1. Ba₂MnP₂O₈ (C2/m): GAM maximum atom-resolved spin moment 4.540 μ_B
2. InGa₅AsBi₅ (P3m1): rSCAN D(E) averaged from about 0.4 eV below to about 0.4 eV above E_F 0.075 states/eV per atom
3. Sr₂Ca₂Sb₂Se (I4/mmm): SevenNet-0 (machine-learned potential) K_0 31 GPa
4. HfTi₂PdNi₃P₄ (Pm): HSE06 hybrid DFT volume 14 Å³/atom
5. BaLa₂O₄ (Cmcm), -0.75% uniaxial strain along [100]: vdW-DF2 harmonic mean of the directional hole effective masses 1.849 m0
6. BaCuSO (Pmmm): r2SCAN+D3(BJ)-ATM formation energy per atom -1.3 eV per atom
7. UNi₅ (F4̄3m), +1% biaxial strain in the (001) plane: GAM (remark: without LO-TO splitting) maximum zone-center phonon frequency (no LO-TO splitting) 375 1/cm
8. Sr2Zn4Ga3Sn (P-4m2), at 4 GPa: DFT-LDA D(E) averaged from about 0.2 eV below to about 0.2 eV above E_F 0.330 states/eV per atom
9. MgAu₅Ag₂ (I4/mmm), +1.5% biaxial strain in the (100) plane, other dimensions held: PET-OMAD-S (machine-learned potential) E(ε) − E(0) 6.233 meV atom⁻¹, mean in-plane stress (negative in compression) 3.845 GPa
10. Li₂BaSnO₄ (I4̄2m): r2SCAN meta-GGA volume 14 Å³/atom
11. CuNi₂VS₄ (P4̄2m): PET-OMat-S (machine-learned potential) K_0 41 GPa
12. LiLuS₂ (R3̄m): TM CBM effective mass 0.42 m0
13. VTi₂Si₂C₅ (P3m1), on the lattice of NbTi2Si2C5: HSE06 hybrid DFT calculated bandgap energy 0.0 eV
14. tetragonal InTe, +2.4% uniaxial strain along [001], other dimensions held: HSE06 hybrid DFT strong optical absorption onset E_onset at 10 μm⁻¹ 1.946 eV, R at 589 nm 39.08 %, n(589 nm) 4.255, k at 589 nm 0.568, n(193 nm) 1.116, k at 193 nm 2.196
15. Be₃Hg₃SeTe₅ (P3m1), +2% uniaxial strain along [0001]: r2SCAN meta-GGA cell length a 4.216 Å, c-axis length 21.86 Å, D_calc 6.641 g cm⁻³, avg. NN distance r_NN 2.539 Å, shortest Se nearest-neighbour distance 2.229 Å, largest Se–ligand distance in the first coordination shell 2.229 Å
16. TaSn3S7Te (P3m1): rev-vdW-DF2 formation energy per atom -0.4 eV per atom
17. NaInBi (P1): DFT (PBEsol) volume 32 Å³/atom
18. Cs₂IrF₆ (Fm3̄m), +2% biaxial strain in the (111) plane: r2SCAN meta-GGA cell length a 9.076 Å, D_calc 5.087 g cm⁻³, avg. NN distance r_NN 2.231 Å, shortest Cs nearest-neighbour distance 3.183 Å, largest Cs–ligand distance in the first coordination shell 3.263 Å, lattice strain perpendicular to the (111) planes -1.863 %
19. CuF3 (C2/m), +3% shear strain between [010] and [001]: HSE06+D3(BJ) (remark: doubtful: the result may have an error that comes from the set-up or the analysis) 50th-percentile optical transition energy 5.820 eV
20. MgPbZn₂Te₄ (Amm2), on the lattice of MgCdZn2Te4: ωB97X calculated lowest direct bandgap 5.367 eV
21. Hf₆Al₂O (P3̄m1), on the lattice of Ti6Al2O: r2SCAN meta-GGA avg. NN distance r_NN 2.277 Å, average first-shell bond length around the Hf site 2.122 Å
22. CdZn4S2Se3 (R3m), +2.4% biaxial strain in the (0001) plane: r2SCAN meta-GGA CBM effective mass 0.14 m0
23. Nb₄CdGaC₂ (P6̄m2): DFT (PBEsol) formation energy per atom -0.5 eV per atom
24. VSeTe (P3̄m1): rev-vdW-DF2 magnetic moment 0.3 μ_B/atom
25. Ba3WO6 (Fm-3m), at 5 GPa: DFT (PBEsol) volume 16 Å³/atom
26. CrIn₁₂ (Im3̄): r2SCAN meta-GGA (remark: not the ground state) lowest optical phonon frequency at Γ (imaginary shown as negative) 43.86 1/cm
27. Mn7InN2 (P4/mmm): MACE-MPA-0 (machine-learned potential) elastic modulus C44 78.24 GPa, VRH Poisson's ratio 0.254, longitudinal sound velocity v_l (polycrystalline) 5.577 km s⁻¹, v_t (polycrystal) 3.203 km s⁻¹, Debye temperature derived from elastic moduli 470.5 K
28. C₂₂H₁₂N₂O₂S (P1̄), at 4 GPa: PET-OMat-S+D3(BJ) (machine-learned potential) volume 8 Å³/atom; vs measured: C22H12N2O2S (P-1) at ambient pressure: volume = 10.21 Å³/atom (173 K, diffraction)
29. ordered Hg₀.₅Mg₀.₅Se (Cmc2₁): r2SCAN meta-GGA volume 28 Å³/atom
30. LiNbO3-type MgTiO3 (R3c): r2SCAN+rVV10 (remark: doubtful) CBM effective mass 1.89 m0
31. n = 2 Ruddlesden–Popper Sr₃Ti₂O₇, -1.5% biaxial strain in the (110) plane: r2SCAN meta-GGA harmonic mean of the directional hole effective masses 1.399 m0, E(ε) − E(0) 6.331 meV atom⁻¹, mean in-plane stress (negative in compression) -5.117 GPa
32. SrZrO₃ (Pnma), +2% biaxial strain in the (100) plane: HSE06 hybrid DFT calculated lowest direct bandgap 5.165 eV, E(ε) − E(0) 10.09 meV atom⁻¹, mean in-plane stress (negative in compression) 5.677 GPa